Computed values

Calculations on the Mg3ZnO4 (11-20) surface in R-3m (6.0-Å-thick slab) with r2SCAN meta-GGA yield an ionization potential of 4.95 eV. With optB88-vdW, we obtain for ZrSeTe in P3m1 (remark: doubtful: it includes the strain energy of another functional's geometry) an energy of formation of -1.15 eV per atom. With r2SCAN meta-GGA, we obtain for the wurtzite indium(III) antimonide (11-20) surface in P6_3mc (6.9-Å-thick slab) an ionization potential of 5.13 eV. In experiments on InSb (F-43m), the ionisation energy is 4.8 eV (photoemission threshold). Calculations on a substitutional As impurity at the Si site in palladium monosilicide in P2_13 (site fraction 1/16) with optB88-vdW (remark: doubtful: it includes the strain energy of another functional's geometry) yield a substitution energy of 0.29 eV. Calculations on a sheet of WSSe in P-3m1 (3 layers) with HSE06@PBE yield a theoretical smallest direct gap of 2.254 eV. When WSSe (alloy, P63/mmc) is measured, the optical gap is 1.77 eV (1 layer, micro-photoluminescence peak). Calculations on a two-dimensional crystal of SnBiSbTe4 in R3m (1-layer) with RPBE (remark: doubtful) yield an ionization potential of 4.77 eV. Calculations on a two-dimensional crystal of Cd3Br4Cl2 in P-1 (2L) with DFT-LDA yield a mean electron mass of 0.54 electron masses. With GGA-PBE, we obtain for neutral antisite Al on the Ga sublattice in CuAu-ordered AlGaAs2 (vs. pure elements, 64 atoms/cell) a defect formation energy of -0.29 eV. With rVV10, we obtain for a two-dimensional crystal of alpha-germanium monoselenide in Pnma (4L) a mean electron mass of 0.17 electron masses. With GGA-PBE, we obtain for HfZr3C2N2 in C2 a volume of 12.5 Å³ per atom. Calculations on the PbBi (110) surface in P4/mmm (7.5-Å-thick slab) with r2SCAN meta-GGA yield a surface energy of 0.37 J/m². Calculations on a two-dimensional crystal of ScSbSe2Te in R3m (2L) with DFT-LDA yield a cleavage energy of 0.40 J/m². Calculations on the (010) surface of Hg2ZnTe3 in Imm2 (13.7 Å film) with revPBE+D3(BJ) yield an ionization potential of 4.94 eV. Calculations on substitutional C in silicon-I (site fraction 1/54) with PET-OMat-S (machine-learned potential) yield a substitution energy of 1.48 eV. Calculations on InGa5P6 in Cm with HSE06+D3(BJ) yield a theoretical widest gap near the Fermi level of 2.219 eV and a theoretical gap between filled and empty levels of 2.219 eV. With r2SCAN meta-GGA, we obtain for a substitutional Sr impurity at the Ba site in double perovskite Ba2LiOsO6 (dopant: Sr, 25%) (remark: doubtful) a density of states within about 0.4 eV of the Fermi level of 0.320 states/eV per atom and a spin polarisation near the Fermi level of 79.94 %.